TiTa2CO2 [Pm] by DFT (r2SCAN) => formation enthalpy -1.73 eV atom⁻¹
perovskite BaZrS3 [Pnma] by r2SCAN+rVV10 => formation enthalpy -2.17 eV atom⁻¹
BeZrN2 [P3m1] by HSEsol => formation enthalpy -1.37 eV atom⁻¹
Cu3Hg2Al3Te8 [No. 81] by DFT (r2SCAN) => formation enthalpy -0.36 eV atom⁻¹
K2Zn3H8 [P4bm] by DFT (r2SCAN) => formation enthalpy -0.15 eV atom⁻¹
cubic TiS2 [No. 227] by r2SCAN+rVV10 => formation enthalpy -1.50 eV atom⁻¹; vs experiment: TiS2 (P-3m1): formation enthalpy -407 kJ/mol (powder, thermochemical tables of Kubaschewski et al.)
trigonal IrTe2 by DFT-PBEsol => formation enthalpy -0.26 eV atom⁻¹
PbGe7O16 [No. 1], spin-unpolarized by hybrid DFT (HSE06) => formation enthalpy -1.52 eV atom⁻¹
Ba3CaO4 [No. 166] by hybrid DFT (HSE06) => formation enthalpy -2.59 eV atom⁻¹
ZrTi3N4 [Cmmm] by DFT (r2SCAN) => formation enthalpy -1.89 eV atom⁻¹
Ag7Au11In2 [No. 99] by DFT (r2SCAN) => formation enthalpy -0.10 eV atom⁻¹
KPaAs2 [No. 166] by r2SCAN+rVV10 => formation enthalpy -1.00 eV atom⁻¹
TaGa [No. 63] by DFT (r2SCAN) => formation enthalpy -0.27 eV atom⁻¹
SrNb2O4 [No. 57] by hybrid DFT (HSE06) => formation enthalpy -2.73 eV atom⁻¹
CsRu2Au2Ga4 [No. 139] by r2SCAN+rVV10 => formation enthalpy -0.20 eV atom⁻¹
Pb26BeS27 [No. 160] by DFT (r2SCAN) => formation enthalpy -0.67 eV atom⁻¹
Mg16Hf15TiN32 [No. 115] by r2SCANh => formation enthalpy -1.68 eV atom⁻¹
TlBaBiWO6 [No. 146] by DFT (r2SCAN) => formation enthalpy -2.07 eV atom⁻¹
NbMo6S8 [P1] by DFT-PBEsol => formation enthalpy -0.79 eV atom⁻¹
Ti3B4Bi2 [No. 71] by r2SCAN+rVV10 => formation enthalpy -0.68 eV atom⁻¹
L10 PdAg by r2SCAN+rVV10 => formation enthalpy -0.06 eV atom⁻¹
Co6B2As [Immm] by DFT (r2SCAN) => formation enthalpy -0.06 eV atom⁻¹
Y2(AsO4)(PO4) [I-4m2] by DFT (r2SCAN) => formation enthalpy -2.96 eV atom⁻¹
Hf2Ti6N8Te [I4/mmm] by DFT (r2SCAN) => formation enthalpy -1.81 eV atom⁻¹
Co2ZrGe [No. 225] by DFT (r2SCAN) => formation enthalpy -0.43 eV atom⁻¹
Cs2Cd3S4 [No. 5] by DFT (r2SCAN) => formation enthalpy -1.03 eV atom⁻¹
Nb2Mo3O14 [No. 166] by hybrid DFT (HSE06) => formation enthalpy -2.18 eV atom⁻¹
Zn5S3F4 [No. 115] by r2SCAN+rVV10 => formation enthalpy -1.75 eV atom⁻¹
Si3C5 [No. 215] by r2SCAN+rVV10 => formation enthalpy 0.15 eV atom⁻¹
Cu11ZnGa4 [No. 8] by DFT (r2SCAN) => formation enthalpy -0.10 eV atom⁻¹
B7N5 [No. 12] by DFT (r2SCAN) => formation enthalpy -0.91 eV atom⁻¹
Ba2Pa2O7 [No. 227] by r2SCAN+rVV10 => formation enthalpy -3.68 eV atom⁻¹